At the LDA level, ordered InFeS<sub>0.5</sub>Te<sub>1.5</sub> (space group P3m1, No. 156) shows a net magnetization of 0.55 μB/atom.
According to PBEsol, K3Li2Nb5O15 (space group P4/mbm) (+1.5% biaxial strain in the (110) plane) has a theoretical direct band gap of 2.125 eV. When unstrained K3Li2Nb5O15 (P4bm) is measured, the band gap is 3.2 eV (298 K).
At the PBEsol level, Fe<sub>2</sub>Cu<sub>2</sub>Sr<sub>3</sub>O<sub>5</sub>S<sub>2</sub> (space group I4/mmm, No. 139) (under biaxial strain of +1% in the (001) plane) shows a theoretical band gap E<sub>g</sub> of 0.00 eV.
At the MACE-MPA-0 (machine-learned potential) level, Al<sub>5</sub>Co<sub>4</sub>Ta (space group P4/mmm, No. 123) shows a V/N of 12.6 A^3/atom.
According to r2SCAN, Mn<sub>2</sub>CaP<sub>2</sub> (space group I4/mmm, No. 139) (under biaxial strain of +1% in the (001) plane) has a near-Fermi-level density of states (DOS, window half-width ≈ 0.2 eV) of 0.584 states/eV per atom, an electron spin polarization in an energy window around E<sub>F</sub> of -49.08 % and a max. atomic spin moment m<sub>s</sub> of 1.446 Bohr magnetons. Experiment gives Mn2CaP2 (P-3m1) an ordered moment of 4.2 μB (for Mn, give or take 0.5, at a low temperature, by neutron diffraction, on a single crystal).
According to SevenNet-0 (machine-learned potential), InV<sub>2</sub>N (space group P6<sub>3</sub>/mmc, No. 194) has a c<sub>44</sub> of 32.36 GPa, a Voigt-Reuss-Hill Poisson ratio ν<sub>VRH</sub> of 0.366, a longitudinal sound velocity v<sub>l</sub> (polycrystalline) of 4.728 km s⁻¹, a speed of sound (shear waves, polycrystal) of 2.176 km s⁻¹ and a Debye temperature (elastic) of 306.5 K.
According to r2SCAN, MgHf3N4 (space group I4/mmm) (+2.25% uniaxial strain along [001], other dimensions held) has a near-Fermi-level density of states (DOS, window half-width ≈ 0.2 eV) of 0.191 states/eV per atom and a uniaxial tensile stress (negative in compression) of 10.27 GPa.
At the HSE06+D3 level, TiSnPtS6 (space group R3) (+2% biaxial strain in the (0001) plane) shows a theoretical direct band gap of 1.671 eV, a reciprocal of the direction-averaged inverse hole effective mass of 0.937 m₀, a total energy per atom referenced to zero strain of 7.434 meV per atom and a mean in-plane normal stress in the tension-positive convention of 2.925 GPa.
According to LDA+SOC, VCsCl<sub>6</sub> (space group F-43m, No. 216) has a relative energy E<sub>rel</sub> (reference: R-3m structure) of 0.95 meV per atom.
According to HSE06, cubic Hf3N4 (space group I-43d) (+3% biaxial strain in the (110) plane) has a theoretical density of 12.56 g/cm3, a mean NN distance of 2.165 Å, a distance from hafnium to the closest atom in its first coordination shell of 2.161 Å, a longest Hf–neighbour distance in the first coordination sphere of 2.625 Å and an out-of-plane strain normal to (110) of -1.714 %. In the lab, unstrained Hf3N4 (cubic (c-Hf3N4), I-43d) shows a density of 13.06 g/cm³.
According to PBEsol, PbGe3Si14C2 (space group Pm) (+2% biaxial strain in the (100) plane) has a total energy per atom referenced to zero strain of 9.197 meV per atom and a mean in-plane normal stress in the tension-positive convention of 3.802 GPa.
According to r2SCAN, Ni<sub>2</sub>LaO<sub>4</sub> (space group I4<sub>1</sub>/a, No. 88) has an enthalpy of formation of -2.04 eV per atom.
At the PBEsol level, Zr<sub>4</sub>AgC<sub>2</sub>Bi (space group P-6m2, No. 187) shows a near-Fermi-level density of states (DOS, window half-width ≈ 0.2 eV) of 0.608 states/eV per atom.
According to r2SCAN, Co<sub>3</sub>Fe (space group Pm-3m, No. 221) has a V/N of 11.0 A^3/atom.
According to PET-OMat-S+D3(BJ) (machine-learned potential), Cd3Mg3SSe5 (space group P3m1) (remark: without LO-TO splitting) has a maximum zone-center phonon frequency (no LO-TO splitting) of 320 cm⁻¹.
At the N12 level, ordered Ta<sub>0.5</sub>Nb<sub>0.5</sub>W<sub>2</sub> (space group C2/m, No. 12) (remark: doubtful: it includes the strain energy of another functional's geometry) shows an enthalpy of formation of -0.09 eV per atom.